How well do first-principles methods describe HoAs (Fm-3m)?

Volume
- lab: 24.02 Å³/atom (diffraction)
- lab: 24.00 Å³/atom (diffraction)
- calculated, MACE-MPA-0 (machine-learned potential): 24.36 Å³/atom
- calculated, r2SCAN meta-GGA: 24.06 Å³/atom
- calculated, GGA-PBE: 24.25 Å³/atom

Lattice constant a
- lab: 5.769 Å (NaCl type)
- lab: 5.771 Å (NaCl type)
- calculated, GGA-PBE: 5.83 Å

Formation energy
- lab: -72 kcal/mol, or -1.56 eV/atom (formation enthalpy, 298 K)
- calculated, r2SCAN meta-GGA: -1.812 eV/atom
- calculated, GGA-PBE: -1.533 eV/atom